First-principles data

LDA gives tetragonal AlO4Ta (P-4m2) a calculated bandgap of 3.41 eV.
HSE06 predicts that tetragonal SbTe4 (P4/mcc) (constrained to the NbTe4 lattice) has a calculated bandgap of 0.00 eV.
PBE0@PBE predicts that orthorhombic O6Si2Sn (C222) (at 5 gigapascals) has a calculated bandgap of 5.90 eV.
HSE06 predicts that rhombohedral O3SrTi (R3m) has a calculated bandgap of 3.43 eV. Experiment gives O3SrTi (Pm-3m) a band gap of 3.22 eV.
LDA gives cubic BaO3Ti (Pm-3m) (at 6 gigapascals) a calculated bandgap of 1.83 eV. Experiment gives BaO3Ti (Pm-3m) at ambient pressure a band gap of 3.41 eV (thermal gap from high-temperature equilibrium conductivity (above 600 C), conductivity minimum vs PO2).
WC gives hexagonal CuF (P6_3/mmc) a calculated bandgap of 0.00 eV.
WC gives rutile TiO2 (P42/mnm) (+2.25% shear strain between [100] and [001]) a calculated bandgap of 1.85 eV. Experiment gives unstrained TiO2 (rutile, P42/mnm) a band gap of 3.05 eV (298 K).
r2SCAN predicts that tetragonal Hf2O6PbSr (P4mm) has a calculated bandgap of 3.67 eV.
revTPSS gives hexagonal CSi5 (P-6m2) (+0.5% equibiaxial strain in (0001)) a calculated bandgap of 0.00 eV.
PBEsol predicts that wurtzite GaN has a calculated bandgap of 1.90 eV. In experiments on it, the band gap is 3.4 eV (bulk).
GW (G₀W₀@PBE) predicts that CsCl-type BrRb (Pm-3m) (under uniaxial strain of +0.75% in the [110] direction) has a calculated bandgap of 6.47 eV. Experimentally, unstrained BrRb (Fm-3m) has a band gap of 7.7 eV (single crystal).
HSE06@PBE gives a 2D sheet of Ge3S4Se2 (constrained to the Sn3S4Se2 lattice) a calculated bandgap of 1.12 eV.
r2SCAN gives vacancy-ordered double perovskite Rb2HfCl6 (Fm-3m) a calculated bandgap of 4.57 eV.
PBE0@PBE gives AgAlO2 (P63/mmc) (+4.5% biaxial strain in the (0001) plane, other dimensions held) a calculated bandgap of 3.47 eV. Experiment gives unstrained AgAlO2 (Pna21) a band gap of 2.83 eV.
TPSS gives rhombohedral MnO8Sr3V (R3m) (+3% equibiaxial strain in (0001)) a calculated bandgap of 1.49 eV.
r2SCAN predicts that monoclinic Al2As5B3 (C2) has a calculated bandgap of 1.25 eV.
HSE06 gives hexagonal Cd2SSe (P-6m2) (ε_biax = +2.4% in the (0001) plane, all other strains zero) a calculated bandgap of 0.51 eV.
PBE+D3(BJ) predicts that WVS2Te2 (P3m1) (+3% biaxial strain in the (0001) plane) has a calculated bandgap of 0.00 eV.
HSE06 predicts that cubic F6KMn2Rb (Fm-3m) has a calculated bandgap of 5.31 eV.
HSE06@PBE predicts that monoclinic GeMg3O4 (Cm) (+3% equibiaxial strain in (010)) has a calculated bandgap of 2.83 eV.
PBE predicts that monoclinic As5Ga4In2P (Pm) (+1.6% equibiaxial strain in (001)) (remark: doubtful: the gap is so narrow that the bands may be crossed or inverted) has a calculated bandgap of 0.04 eV.
PBEsol0 gives Pb3WO5BrCl (Cmcm) a calculated bandgap of 4.07 eV.
GW (G₀W₀@PBE) predicts that lithium niobite (LiNbO2) (-0.5% equibiaxial strain in (11-20)) has a calculated bandgap of 2.39 eV.
HSEsol predicts that monoclinic Br2Mn (C2/m) has a calculated bandgap of 4.27 eV. In the lab, Br2Mn (P-3m1) shows a band gap of 5.1 eV (film, 2 layers, 1.7 K, scanning tunnelling spectroscopy).